{"compound": "Rb2BaSn2Se4", "space_group": "No. 12", "system": "P at the Se position (6-fold site), 1 in 12", "method": "PET-MAD-S 1.6 (machine-learned potential)", "substitution energy E_sub [eV]": 1.8}
{"compound": "Nb6Ta3Mo2Ti", "space_group": "No. 71", "method": "PBEsol", "electronic density of states near the Fermi level (within about 0.4 eV) [states/eV per atom]": 1.215, "E_mix (ref. Nb6Mo5Ti and Nb6Ta5Ti, both Immm) [meV/atom]": 5.807}
{"compound": "TaNbCrRu", "system": "(110) film, about 11 Å thick, with Mn for the outermost Cr", "method": "SG4", "electron work function [eV]": 4.5}
{"compound": "Te2Se", "system": "neutral Se antisite on the Te site (3-fold site) in a sheet, 48-atom cell", "method": "HISS", "remark": "doubtful", "VBM depth below vacuum [eV]": 6.2}
{"compound": "cubic WO3", "system": "Au at the W position, 1 in 8", "method": "r²SCAN", "remark": "doubtful", "total spin magnetic moment of the cell [Bohr magnetons]": 0.330, "largest atomic spin magnetic moment [Bohr magnetons]": 0.029}
{"compound": "AgGeAsO5", "space_group": "C2/c", "system": "neutral As-on-Ge antisite, 32-atom cell, from the pure elements", "method": "r²SCAN", "E_form [eV]": 2.9}
{"compound": "LiAlSe2 (010)", "space_group": "No. 33", "system": "12.4 Å film", "method": "MGGAC", "electron affinity [eV]": 2.9}
{"compound": "PdCuAsO", "space_group": "No. 129", "method": "MACE-MPA-0 (machine-learned potential)", "atomic volume [Å³/atom]": 17}
{"compound": "NiPd4Ag3", "space_group": "No. 69", "method": "MACE-MPA-0 (machine-learned potential)", "G_Hill [GPa]": 37.68, "Young's modulus E in the Hill approximation [GPa]": 102.4, "ω_max(Γ) of the simulation cell [cm-1]": 192.3, "E_mix (ref. Pd5Ag3 and Ni5Ag3, both Fmmm) [meV/atom]": -1.772, "polycrystalline Poisson's ratio ν (Hill average)": 0.359, "longitudinal sound velocity v_l (polycrystalline) [km/s]": 4.021}
{"compound": "Hf2Sn2S7Se", "space_group": "No. 6", "system": "neutral vacant S site (site 7 of 7), 24-atom cell", "method": "BEEF-vdW", "remark": "doubtful", "total spin magnetic moment of the cell [Bohr magnetons]": 0.225, "largest atomic spin magnetic moment [Bohr magnetons]": 0.038}
{"compound": "ZrNiCuAl", "space_group": "No. 187", "system": "Hf at the Zr position (8-fold site), 1 in 8", "method": "r²SCAN", "substitution energy E_sub [eV]": 0.1}
{"compound": "Mg3GeSi4N8", "space_group": "No. 5", "system": "neutral vacant Si site (site 2 of 3), 32-atom cell, from the pure elements", "method": "r²SCAN", "E_form [eV]": 4.7}
{"compound": "UCdO4", "space_group": "Cmmm", "system": "neutral U vacancy, 24-atom cell", "method": "DD-PBE0", "remark": "doubtful: the moment doesn't fit the electron count, so bands are partly filled on this k-mesh", "calculated max. energy gap near E_F [eV]": 0.765, "calculated electronic gap between occupied and empty levels [eV]": 0.000, "total spin magnetic moment of the cell [Bohr magnetons]": 2.75, "largest atomic spin magnetic moment [Bohr magnetons]": 0.736}
{"compound": "Li5CuO4", "space_group": "No. 12", "method": "GW (G0W0 from r2SCAN)", "calculated bandgap [eV]": 3.4}
{"compound": "W3Mo", "space_group": "C2/m", "system": "neutral W vacancy (site 2 of 3), 32-atom cell", "method": "HSE03", "electronic density of states near the Fermi level (within about 0.4 eV) [states/eV per atom]": 0.418}
{"compound": "YRu4P12", "space_group": "No. 204", "system": "Sb at the P position, 1 in 24", "method": "PBEsol", "substitution energy E_sub [eV]": 1.4}
{"compound": "melilite-type Sr2MnSi2O7", "system": "neutral vacant Mn site, 48-atom cell, from the pure elements", "method": "r²SCAN", "E_form [eV]": 4.8}
{"compound": "CrTiSiN", "space_group": "R3m", "system": "(11-20) surface, 5.8 Å film", "method": "PBEsol", "calculated bandgap [eV]": 0.0}
{"compound": "Zr2NiSi2", "space_group": "No. 12", "system": "In at the Si position (4-fold site), 1 in 12", "method": "HSE06", "remark": "doubtful: the average over energy may be far from the value at the Fermi level itself, and can even change the other way", "electronic density of states near the Fermi level (within about 0.4 eV) [states/eV per atom]": 0.371}
{"compound": "Mg2Zr2Zn (101)", "space_group": "No. 139", "system": "9.3 Å film", "method": "LDA", "electronic density of states near the Fermi level (within about 0.2 eV) [states/eV per atom]": 1.003}
{"compound": "Nb6MnRh", "space_group": "No. 200", "system": "neutral vacant Rh site, 32-atom cell", "method": "r²SCAN", "average outward movement of the atoms coordinating the defect site [Å]": 0.016, "largest host-atom relaxation distance [Å]": 0.016}
{"compound": "La2PTe", "space_group": "R3m", "system": "(11-20) surface, 4.2 Å film", "method": "BEEF-vdW", "electronic density of states near the Fermi level (within about 0.2 eV) [states/eV per atom]": 0.771}
{"compound": "TaNiP (010)", "space_group": "No. 62", "system": "3.6 Å film", "method": "PBEsol", "calculated bandgap [eV]": 0.0}
{"compound": "Y4Zn3In", "space_group": "No. 166", "system": "Al at the In position, 1 in 4", "method": "BEEF-vdW", "electronic density of states near the Fermi level (within about 0.4 eV) [states/eV per atom]": 0.827}
{"compound": "Ti2V2C3 (010)", "space_group": "No. 12", "system": "7.5 Å film", "method": "HSE06", "remark": "doubtful: it includes the strain energy of another functional's geometry", "surface energy per unit area [J/m2]": 3.6}
{"compound": "CsPb2Cl5", "space_group": "No. 71", "method": "r²SCAN", "atomic volume [Å³/atom]": 31, "experiment": "CsPb2Cl5 (I4/mcm): volume 30.19 Å³/atom (223 K, diffraction)"}
{"compound": "Ca5InGa2", "space_group": "No. 140", "method": "LDA", "electronic density of states near the Fermi level (within about 0.4 eV) [states/eV per atom]": 0.832}
{"compound": "Sr5Ga9", "space_group": "C2/m", "method": "HSE06", "electronic density of states near the Fermi level (within about 0.4 eV) [states/eV per atom]": 0.304}
{"compound": "CrPdP (10-10)", "space_group": "No. 189", "system": "5.5 Å film", "method": "HISS", "remark": "doubtful: it includes the strain energy of another functional's geometry", "surface energy per unit area [J/m2]": 1.3}
{"compound": "RbPS3", "space_group": "Immm", "system": "(110) surface, 10.7 Å film", "method": "r²SCAN", "VBM depth below vacuum [eV]": 5.4}
{"compound": "Ag4CuIn3", "space_group": "No. 156", "method": "r²SCAN", "electronic density of states near the Fermi level (within about 0.4 eV) [states/eV per atom]": 0.279}
{"compound": "Ba2AuO2Cl", "space_group": "No. 166", "system": "neutral vacant Au site, 42-atom cell, from the pure elements", "method": "LDA", "remark": "doubtful: it includes the strain energy of another functional's geometry", "E_form [eV]": 1.9}